First-principles data

DFT-HSE06 gives BaFeO3 (space group Pm-3m) (spins ferromagnetic) a largest atomic spin magnetic moment of 3.548 μ_B.
DFT-PBE gives the hafnium titanium vanadium oxide HfTi<sub>2</sub>VO<sub>8</sub> (space group P2) (ε = +2% along [010], all other strain components zero) a largest atomic spin magnetic moment of 0.895 μ_B.
PW91+U gives cobalt(II) fluoride (space group P4<sub>2</sub>/mnm) a largest atomic spin magnetic moment of 2.743 μ_B. Experiment gives it an ordered moment of 2.57 μB (for Co, at a low temperature).
HSE03 predicts that the yttrium titanium oxide Y<sub>3</sub>TiO<sub>6</sub> (space group P-62m) has a largest atomic spin magnetic moment of 0.732 μ_B.